Calculations on BaHf₂O₅ (#12) (+2.25% axial strain along [010] at fixed cross-section) with PBEsol yield an average nearest-neighbour interatomic distance of 2.096 Å, a min. Hf–1NN distance of 1.922 Å and a first-shell Hf bond distance (max.) of 2.347 Å. With SevenNet-0 (machine-learned potential), we obtain for LiBaH₃ (#221) (remark: without LO-TO splitting) a highest phonon wavenumber at q = 0 (without LO–TO splitting) of 1057 cm-1. With PET-OMat-S (machine-learned potential), we obtain for α-Sn a G_VRH of 17.57 GPa, an isotropic Young's modulus in the Voigt–Reuss–Hill (VRH) scheme of 44.93 GPa, a c11 of 48.68 GPa, a c12 of 26.43 GPa, a c44 of 23.87 GPa and an isotropic Poisson ratio (VRH) of 0.279. When Sn (Fd-3m) is measured, the C11 is 69 GPa (inelastic neutron scattering), the C12 is 29 GPa (diamond) and the C44 is 36 GPa (gray tin (α), single crystal). When Sn (I41/amd) is measured, the Young's modulus is 49.9 GPa (cast). When Sn (tetragonal, I41/amd) is measured, the shear modulus is 20.4 GPa (polycrystal) and the Poisson's ratio is 0.33 (298 K). With WC, we obtain for HfZrSiGe (#6) (+2% equibiaxial strain in (001), other strain components zero) a D(E) averaged from about 0.2 eV below to about 0.2 eV above E_F of 0.326 states/eV per atom. With PBEsol, we obtain for Ge₂Sn (#164) a density of 5.477 g cm⁻³, an average nearest-neighbour interatomic distance of 2.513 Å, a unit-cell parameter a of 4.223 Å, a c lattice constant of 10.36 Å and a mean Sn-site bond distance (CN = 4) of 2.663 Å. Calculations on Au₂In₆Sn (#164) (P3̄m1 site ordering, fraction of unlike pairs = 17%) with PBEsol yield a formation enthalpy of -0.15 eV per atom. Calculations on Zr₄CBi₄ (#139) with MACE-MPA-0 (machine-learned potential) yield a mean atomic volume of 32.5 A^3/atom. Calculations on BaSrNbTiO₆ (#99) (+2.4% biaxial strain parallel to (001)) with PBE yield a D(E) averaged from about 0.2 eV below to about 0.2 eV above E_F of 0.218 states/eV per atom. With PBEsol, we obtain for GaAlAs₂ (#8) (uniaxial strain ε = +1.6% along [100]) a theoretical band gap of 0.98 eV. Calculations on CoZnOTe (#156) with SCAN yield a magnetic moment per atom of 0.64 Bohr magnetons per atom. With HSE06@PBE, we obtain for Sr₂PbZrO₆ (#225) (pressure: 7.5 GPa) a theoretical band gap of 4.81 eV. With PET-OMAD-S (machine-learned potential), we obtain for BaC₂ (#166) a formation enthalpy of 0.20 eV per atom. As measured, BaC2 (I4/mmm) has a formation enthalpy of -0.256 eV/atom (298 K). With PBE, we obtain for AuCuSn₂ (#187) (-1.6% biaxial strain parallel to (0001)) a mean atomic volume of 21.1 A^3/atom. With r2SCAN, we obtain for L12 Fe3Ga (Pm-3m) (remark: without LO-TO splitting) a highest phonon wavenumber at q = 0 (without LO–TO splitting) of 306 cm-1. Calculations on a sheet of MoSSe (+2.4% uniaxial strain along a shortest lattice vector) with Stillinger-Weber (force field) yield a lowest ω_opt(Γ) (< 0 if imaginary) of 200.6 cm-1. Calculations on CdZn₃S₂Te₂ (#35) (+2% biaxial strain parallel to (010)) with Stillinger-Weber (force field) yield a mean atomic volume of 25.9 A^3/atom. With r2SCAN, we obtain for Zn₃InAlO₆ (#160) (-3.6% axial strain along [11̄00] at fixed cross-section) a strain energy of 12.37 meV per atom and a stress along the uniaxial loading direction (positive for tension) of -9.297 GPa. With HSE06@PBE, we obtain for In₃GaSe₄ (#156) a theoretical lowest direct bandgap of 0.956 eV. Calculations on MgCl₂ (#194) with PBEsol yield a unit-cell parameter a of 4.318 Å, a c lattice constant of 9.506 Å, a density of 2.060 g cm⁻³ and an average nearest-neighbour interatomic distance of 2.415 Å. Experiment gives MgCl2 (rhombohedral, R-3m) a density of 2.32 g/cm³. Calculations on BaCaF4 (R-3m) (+1.5% biaxial strain in the (11-20) plane) with PBE yield a mean atomic volume of 17.8 A^3/atom. Calculations on ZrVSiGe (#25) with PBEsol yield a density of 6.325 g cm⁻³, an average nearest-neighbour interatomic distance of 2.647 Å, a unit-cell parameter a of 3.500 Å, a b lattice parameter of 3.924 Å, a c lattice constant of 4.643 Å and a mean V-site bond distance (CN = 12) of 2.870 Å. Calculations on Pt₃PdSi₄ (#6) (+2.4% equibiaxial strain in (100), other strain components zero) with r2SCAN+rVV10 yield a D(E) averaged from about 0.2 eV below to about 0.2 eV above E_F of 0.233 states/eV per atom. Calculations on phase III Na₂SO₄ with r2SCAN (remark: without LO-TO splitting) yield a highest phonon wavenumber at q = 0 (without LO–TO splitting) of 1202 cm-1. Measurements on Na2SO4 (thenardite, Fddd) find a highest zone-centre phonon of 1154 cm⁻¹ (Raman spectroscopy). With PBEsol, we obtain for MnRuPtNi₅ (#71) a D(E) averaged from about 0.4 eV below to about 0.4 eV above E_F of 1.253 states/eV per atom, a spin polarization near the Fermi level of -9.80 % and a largest on-site spin moment of 3.403 μB.